First-principles data

In experiments on unstrained WO3 (P21/c), the volume is 13.22 Å³/atom (diffraction). WC gives tungsten(VI) oxide in Pbcm (ε_[100] = +1.5%, uniaxial) a volume per atom of 14.0 Å3/atom.
DFT-HSE06 gives ZnAlAsSe in R3m a volume per atom of 23.0 Å3/atom.
DFT-PBEsol predicts that Sc2TiC2 in C2/c has a volume per atom of 14.0 Å3/atom.
Experiment gives InCl (P213) a volume of 29.56 Å³/atom (diffraction). rev-vdW-DF2 predicts that indium(I) chloride in Cmcm has a volume per atom of 29.1 Å3/atom.
DFT-r2SCAN gives Mg2MnHf3Ir6 in Immm a volume per atom of 15.9 Å3/atom.
HISS predicts that ordered In0.25Al0.75P0.75As0.25 in P3m1 has a volume per atom of 22.1 Å3/atom.
DFT-PBEsol gives SnZrI6 in R-3 a volume per atom of 38.6 Å3/atom.
MS2 gives YGe2 in P6/mmm a volume per atom of 21.2 Å3/atom.
DFT-HSE06 gives ordered Mg0.4Zn0.6Se0.8Te0.2 in R3m (ε_[1-100] = -2.4%, uniaxial) a volume per atom of 25.4 Å3/atom.
DFT-PBEsol predicts that BaAs3 in C2/m ((001)-plane biaxial strain: -0.8%) has a volume per atom of 26.3 Å3/atom.
MACE-MPA-0 (machine-learned potential) predicts that Nb5W3 in R32 has a volume per atom of 17.7 Å3/atom.
DFT-HSE06 gives VAgGa in P4/nmm a volume per atom of 15.3 Å3/atom.
MACE-MPA-0 (machine-learned potential) predicts that KLiZn3O4 in Cm has a volume per atom of 13.0 Å3/atom.
DFT-PBEsol predicts that RhNiAl2 in P4/mmm has a volume per atom of 12.5 Å3/atom.
DFT-PBEsol gives LaTaSi3 in P63/mmc a volume per atom of 18.9 Å3/atom.
In the lab, As4S5 (P21/m) at ambient pressure shows a volume of 25.17 Å³/atom (diffraction). rVV10 predicts that uzonite (tetraarsenic pentasulfide) (at a pressure of 4 GPa) has a volume per atom of 22.2 Å3/atom.
DFT-PBEsol predicts that ordered Mg0.25Zn0.75S0.25Se0.75 in P3m1 has a volume per atom of 22.4 Å3/atom.
PET-OMAD-S (machine-learned potential) gives CuPt-ordered GaAs0.5Sb0.5 a volume per atom of 25.6 Å3/atom.
DFT (LDA) gives BaHfP2 in R-3m a volume per atom of 23.1 Å3/atom.
DFT-r2SCAN gives Ba2SrAl2MoO9 in P-3m1 a volume per atom of 12.0 Å3/atom.
PET-OMat-S (machine-learned potential) gives CoNiB2 in Amm2 a volume per atom of 7.9 Å3/atom.
N12 predicts that Cu2CdTiS4 in I-42m has a volume per atom of 19.6 Å3/atom.
HISS predicts that CaAl2B2O7 in R32 (at a pressure of 2 GPa) has a volume per atom of 12.8 Å3/atom.
DFT (LDA) gives Sn2Si7C in R3m ((0001)-plane biaxial strain: +0.75%) a volume per atom of 20.0 Å3/atom.